Calculated properties

Measurements on bulk CsI3 (Pnma) find a band gap of 1.79 eV (single crystal). With r²SCAN, we obtain for caesium triiodide (0 0 1) (No. 62) (10.1 Å film) a calculated band gap Eg of 2.17 eV. As measured, bulk Ga0.75In0.25Sb (alloy, F-43m) has a band gap of 0.5 eV (polycrystal, 300 K, electrical and optical). With LDA, we obtain for InGa₃Sb₄ (112̄0) (No. 160) (4.5 Å film) a calculated band gap Eg of 1.02 eV. In experiments on TiO2 (C2/m), the band gap is 3.0 eV (TiO2 (B), n-type). Calculations on TiO2(B) (C2/m) with PBEsol+U yield a calculated band gap Eg of 3.26 eV. With PBEsol+D3(BJ), we obtain for a (10-10) film of InGaAlAs3 (about 7 Å thick (on the ordered crystal's own axes)) a calculated band gap Eg of 0.88 eV. With GGA-PBE, we obtain for Cs₂Al₂S₃O (No. 166) a calculated band gap Eg of 2.32 eV. With r²SCAN, we obtain for the (100) surface of HfNb3N4 (Imm2) (7.5 Å film) a calculated band gap Eg of 0.00 eV. With HSE06@PBE, we obtain for SnSiO₄ (0 1 0) (No. 14) (9.1 Å film) a calculated band gap Eg of 3.73 eV. With HSE06@PBE, we obtain for BaMgC2O6 (R-3m) a calculated band gap Eg of 6.12 eV. With GGA-PBE, we obtain for a (10-10) film of PdTe2 (about 11 Å thick, with I for the outermost Te) a calculated band gap Eg of 0.00 eV. Calculations on TaTiP₂ (No. 123) with LDA yield a calculated band gap Eg of 0.00 eV. Calculations on L11 NiCu with LDA (VWN) yield a calculated band gap Eg of 0.00 eV. With optB88-vdW, we obtain for a sheet of Ti2Cl3Br3 (Cm) (1 layer) (remark: doubtful: the gap is so narrow that the bands may be crossed or inverted) a calculated band gap Eg of 0.04 eV. When ZnSnP2 (I-42d) is measured, the band gap is 1.66 eV. With r²SCAN, we obtain for ZnSnP2 (Fdd2) a calculated band gap Eg of 1.27 eV. Calculations on SnGe₂Se₂Te (112̄0) (No. 156) (4.2 Å film) with GGA-PBE yield a calculated band gap Eg of 1.02 eV. With PBE0@PBE, we obtain for a sheet of Sn2SSe3 (P21/m) (1 layer) a calculated band gap Eg of 2.22 eV. Calculations on Ga₂AlAs₃ (112̄0) (No. 156) (10.2 Å film) with r²SCAN yield a calculated band gap Eg of 1.11 eV. Calculations on a film, in (101) orientation, of NiFe (about 10 Å thick, with Pt for the outermost Fe) with GGA-PBE yield a calculated band gap Eg of 0.00 eV. With r²SCAN, we obtain for RuCoAl₂ (No. 123) a calculated band gap Eg of 0.00 eV. Calculations on a sheet of Sb2Se2Te (R-3m) (1 layer) with HSEsol yield a calculated band gap Eg of 1.21 eV. Calculations on AuCu₃Sn₄ (101̄0) (No. 164) (3.7 Å film) with GGA-PBE yield a calculated band gap Eg of 0.00 eV. When AgGaSeS (alloy, I-42d) is measured, the band gap is 2.33 eV (nanostructure, UV-vis absorption edge extrapolation). Calculations on AgGaSeS (No. 24) with PBEsol+D3 yield a calculated band gap Eg of 0.64 eV. Experiment gives AgGaS2 (I-42d) a band gap of 2.73 eV (chalcopyrite, 300 K). Calculations on tetragonal silver gallium disulfide with HSE06@PBE yield a calculated band gap Eg of 1.93 eV. Calculations on a sheet of InBr3 (C2/m) (2 layers) with HSE06@PBE yield a calculated band gap Eg of 3.93 eV. Calculations on Ga3Se2S (Cm) with PBEsol+D3(BJ) yield a calculated band gap Eg of 0.88 eV.